First-principles data

With GW (G0W0@PBE), we obtain for HfTiO4 (P21/c) a computed min. direct gap of 3.841 eV.

With revTPSS, we obtain for Ge5Si9 (Cm) (remark: doubtful: it includes the strain energy of another functional's geometry) an E_form of 0.0 eV/atom.

With HSEsol, we obtain for Y3Sc4N7 (R-3m) (R-3m-type order, 14% pairs of dissimilar atoms) (remark: doubtful: it includes the strain energy of another functional's geometry) a total-energy difference E − E(ordered R3m) of 1.685 meV atom⁻¹.

Calculations on Cu2HgSnSe4 (I-4) with GGA-PBE yield an E_form of -0.3 eV/atom.

With GGA-PBE, we obtain for KAlF4 (I-4m2) ([100], [001] shear strain component = +4.5%) (remark: without LO-TO splitting) a top zone-centre optical mode of 760 1/cm.

Calculations on FeCo2NiB4 (Pm) (pressurized to 16 GPa) with LDA (remark: doubtful) yield a mean density of states in a window of roughly ±0.2 eV centred on EF of 0.249 states/eV per atom.

Calculations on rock-salt LiCl (Fm-3m) (-1% biaxial strain in the (001) plane) with GGA-PBEsol yield an effective mass of electrons of 0.46 m_e.

Calculations on Mg3BiPAs2 (P-6m2) with GGA-PBEsol yield a computed band gap of 0.0 eV.

With PET-OMAD-S (machine-learned potential), we obtain for TiWCN (R3m) an elastic constant C44 of 203.9 GPa, a VRH Poisson's ratio of 0.259, a vL (polycrystal) of 6.895 km/s, a transverse wave speed cT in a polycrystalline solid of 3.933 km/s and a Debye temperature from elastic wave velocities of 606.6 K.

With GGA-PBE, we obtain for an isolated sheet of Sb2Se3 (under an in-plane biaxial strain of +2%) a mean NN distance of 2.698 angstrom, a height difference Δz between the highest and lowest atoms of 5.687 angstrom, a shortest Sb nearest-neighbour distance of 2.599 angstrom and a maximum first-shell Sb–neighbour separation r_max of 3.157 angstrom.

With r²SCAN, we obtain for SrFe2HfO6 (R3) an E_form of -2.6 eV/atom.

Calculations on α-V2O5 with GGA-PBEsol yield an E_form of -2.3 eV/atom. In the lab, it shows a formation enthalpy of -1551 kJ/mol (powder, 298 K, standard enthalpy quoted from the CRC Handbook).

Calculations on KRbCd2O3 (R-3m) (pressurized to 1 GPa) with LDA yield an average volume per atom of 23 A^3/atom.

With GGA-PBE, we obtain for Sr3ScNbO7 (I4mm) a hole conductivity effective mass (directional harmonic mean) of 1.536 m_e.

With HSE06@PBE, we obtain for In2TeSe (P63mc) a computed min. direct gap of 0.675 eV.

With LDA, we obtain for CoPtSi2 (Pm) (at 3 GPa) an average volume per atom of 13 A^3/atom.

Calculations on a sheet of HfTaSe2Te2 (+2% uniaxial strain along a shortest lattice vector) with GGA-PBE yield a mean density of states in a window of roughly ±0.2 eV centred on EF of 0.470 states/eV per atom.

With GGA-PBE, we obtain for HfZrC2 (P4/mmm) a K0 of 232 GPa.

With GGA-PBEsol, we obtain for Hf3Nb2Se10 (I4/mmm) an E_form of -0.7 eV/atom.

With GGA-PBEsol, we obtain for Sc4In2GaAlN8 (Cm) ([010] axis strained uniaxially by +4.5%) an a-axis length of 20.25 angstrom, a lattice parameter b of 3.295 angstrom, a cell parameter along the c axis of 5.414 angstrom, a density ρ of 5.694 g/cm³, a mean NN distance of 2.132 angstrom and a shortest N nearest-neighbour distance of 2.043 angstrom.

Calculations on Pt4Co2Ge3 (Amm2) with MACE-MPA-0 (machine-learned potential) yield an average volume per atom of 14 A^3/atom.

With GGA-PBEsol, we obtain for AuAsP2O7 (C2) (lattice fixed to that of AuSbP2O7) a mean NN distance of 1.650 angstrom and a ⟨dNN⟩ (As site, 6-fold coordination) of 2.247 angstrom.

Calculations on Al7P3As2Sb2 (R3m) with WC yield an E_form of -0.4 eV/atom.

With r²SCAN, we obtain for In2GeSiO7 (Cm) (+2% biaxial strain in the (010) plane, other dimensions held) a computed min. direct gap of 2.838 eV.

Calculations on Eu3Ni4In4 (I-43m) with GGA-PBEsol yield an a-axis length of 7.730 angstrom, a density ρ of 8.268 g/cm³ and a mean NN distance of 2.658 angstrom.

Calculations on MoB2 (P6/mmm) (lattice fixed to that of VB2) with GGA-PBEsol yield a Debye temperature from elastic wave velocities of 893.9 K. Experimentally, unstrained MoB2 (phase not stated) has a Debye temperature of 534 K (calorimetric, low temperature, acoustic modes only convention, low-temperature heat capacity).

With GGA-PBE, we obtain for rutile GeO2 (P42/mnm) an elastic constant C33 of 495.3 GPa, an elastic constant C44 of 130.1 GPa, a VRH Poisson's ratio of 0.248, a vL (polycrystal) of 7.839 km/s, a transverse wave speed cT in a polycrystalline solid of 4.537 km/s and a Debye temperature from elastic wave velocities of 701.7 K. Experimentally, it has a C33 of 599.4 GPa (rutile structure, 298 K), a C44 of 161.5 GPa (single crystal, ultrasonics), a Poisson's ratio of 0.256 (rutile, 293 K, Hill average of single-crystal elastic constants, ultrasonic pulse), a longitudinal speed of sound of 8.56 km/s (rutile, 293 K, Hill average of single-crystal elastic constants, ultrasonic pulse), a transverse speed of sound of 4.85 km/s (rutile, polycrystal) and a Debye temperature of 870 K (tetragonal).

With PET-OMat-S (machine-learned potential), we obtain for Mo2Cr2CN3 (P3m1) ((10-10)-plane biaxial strain: +1.5%, cell clamped out of plane) an E_strain of 10.25 meV atom⁻¹ and an avg. in-plane stress (+ = tension) of 11.19 GPa.

Calculations on A15 Cr3Ge (lattice fixed to that of Cr3Si) with GGA-PBEsol yield a lowest zone-center optical phonon frequency (negative if imaginary) of 171.7 1/cm.

Calculations on Tl4MnBiF9 (Pmc21) with PBE+U yield a max. atomic spin moment ms of 4.670 Bohr magnetons.

With r²SCAN, we obtain for WVN2 (P3m1) an E_form of -0.6 eV/atom.

With MACE-MPA-0 (machine-learned potential), we obtain for NaLiLu2O4 (I-4m2) a K0 of 106 GPa.